Calculated properties

CdLi₂Sn (space group Fm-3m), at the lattice parameters of Li₂CdGe by DFT (PBEsol) => density of states within about 0.2 eV of the Fermi level 0.289 states/eV per atom, mean Fermi velocity 9.806 10⁵ m/s, shear modulus (Hill average) 32.85 GPa, Young's modulus (Hill average) 85.24 GPa, elastic constant C11 87.08 GPa, elastic constant C12 61.64 GPa
CF₃I (space group Cmce), at 0.5 GPa by r²SCAN+rVV10 => mean electron effective mass 7.63 m_e
GaMgPt₆ (space group P4/mmm) by DFT (PBEsol) => lattice constant a 3.901 Å, lattice constant c 7.796 Å, density 17.70 g/cm³, mean distance to the nearest neighbour 2.746 Å
carbon disulfide (space group P4₂/mnm), biaxially strained by +2.25% in the (001) plane, cell otherwise fixed by PET-OMAD-S+D3(BJ) (machine-learned potential) (remark: doubtful: it relaxed to a cell whose proportions differ from the given one's by over 8%; without LO-TO splitting) => highest zone-center phonon frequency 1516 cm-1; vs experiment: unstrained CS2 (Cmce): highest zone-centre phonon 1530 cm⁻¹ (ATR infrared)
AtIBr2 (space group Cmc21), at 2 GPa by SOGGA11-X => calculated smallest direct gap 2.431 eV
Li₅NaSe₆ (space group R32) by DFT-LDA => density of states within about 0.4 eV of the Fermi level 0.326 states/eV per atom
TiCu6Al (space group Pmm2) by PET-OMat-S (machine-learned potential) => shear modulus (Hill average) 47.11 GPa, Young's modulus (Hill average) 126.9 GPa, Poisson's ratio (Hill average) 0.347, longitudinal speed of sound in a polycrystal 5.179 km/s, transverse speed of sound in a polycrystal 2.506 km/s, elastic Debye temperature 360.2 K
O₃PdSr (space group P6₃/mmc) by DFT (PBEsol) (remark: without LO-TO splitting) => highest zone-center phonon frequency 621 cm-1
MoCo5Pt6 (space group Immm) by DFT (PBEsol) => net magnetic moment 0.75 μB/atom
CuSb₂U (space group P4/nmm) by DFT (r2SCAN) => calculated band gap 0.00 eV
AgAuO₂ (space group Cmcm) by DFT (PBEsol) => calculated band gap 0.00 eV
Mn₆SnZn (space group P-6m2) by DFT (PBEsol) (remark: not the ground state) => formation energy 0.18 eV/atom
Mg₆O₈W (space group Fm-3m) by LDA (VWN) => density of states within about 0.4 eV of the Fermi level 0.468 states/eV per atom
Ti5Hf (space group Amm2), on the lattice of Ti5Ta by DFT (r2SCAN) => calculated band gap 0.00 eV
MoPd₃Se₆Te₂ (space group P1) by DFT (PBEsol) => volume 20.8 Å³/atom
CeCl₆KNa (space group Cm) by hybrid DFT (HSE06) => calculated band gap 3.39 eV
Ba₂CdO₃ (space group I4/mmm), at the lattice parameters of Sr₂CdO₃ by HSE12 => mean electron effective mass 0.58 m_e
C₂H₈CdN₂O₄Te₂ (space group P2₁/c), at 8 GPa by DFT (r2SCAN) => mean electron effective mass 1.15 m_e
MgHgS2 (space group P3m1) by rSCAN => mean electron effective mass 0.16 m_e
Au₃NaTe₄V (space group P-43m) by DFT (r2SCAN) => density 7.154 g/cm³, mean distance to the nearest neighbour 2.705 Å, lattice constant a 6.485 Å, mean distance from the V site to its 4 nearest neighbours 2.618 Å
BaSrMnZn2As2O2 (space group I4mm), +0.5% biaxial strain in the (001) plane by DFT (PBEsol) => net magnetic moment 0.50 μB/atom
manganese tribromide (space group R-3), spin polarization neglected by optPBE-vdW => volume 25.9 Å³/atom
Ag₂Au₈NbTi (space group P4/mmm) by PET-OMat-S (machine-learned potential) => shear modulus (Hill average) 27.66 GPa, Young's modulus (Hill average) 77.42 GPa, elastic constant C11 163.0 GPa, elastic constant C12 101.5 GPa, elastic constant C13 118.1 GPa, elastic constant C33 153.2 GPa
zincblende magnesium selenide, biaxially strained by +3% in the (001) plane, cell otherwise fixed by mTASK => median energy of the optical transitions 9.241 eV
ordered Cs₀.₅Rb₀.₂₅K₀.₂₅CdP (space group C2/m) by DFT (PBEsol) => volume 30.0 Å³/atom
Co₃Ni₅Si₄ (space group P3m1) by SevenNet-l3i5 (machine-learned potential) (remark: without LO-TO splitting) => highest zone-center phonon frequency 432 cm-1
BaH₄O₄P₂ (space group Ccce), +1% axial strain in the [001] direction by MACE-MPA-0+D3(BJ) (machine-learned potential) => volume 13.8 Å³/atom; vs experiment: unstrained BaH4O4P2 (Ccce): volume 13.64 Å³/atom (296 K, diffraction)
Ca2HfNbSe6 (space group P4/mmm), on the lattice of Sr2HfNbSe6 by SOGGA => reflectance at 589 nm 34.46 %, refractive index at 589 nm 2.448, extinction coefficient at 589 nm 1.747, refractive index at 193 nm 1.575, extinction coefficient at 193 nm 1.647
GaPdSc (space group P-62m) by DFT (PBEsol) => density of states within about 0.2 eV of the Fermi level 0.660 states/eV per atom
cubic perovskite BaNbO₃ by MS-B86bl => density of states within about 0.2 eV of the Fermi level 0.252 states/eV per atom
LaAs (space group Pm-3m) by DFT (r2SCAN) => lattice constant a 3.742 Å, density 6.779 g/cm³, mean distance to the nearest neighbour 3.240 Å
CoTi₅ (space group P4/mmm) by DFT (PBEsol) => net magnetic moment 0.04 μB/atom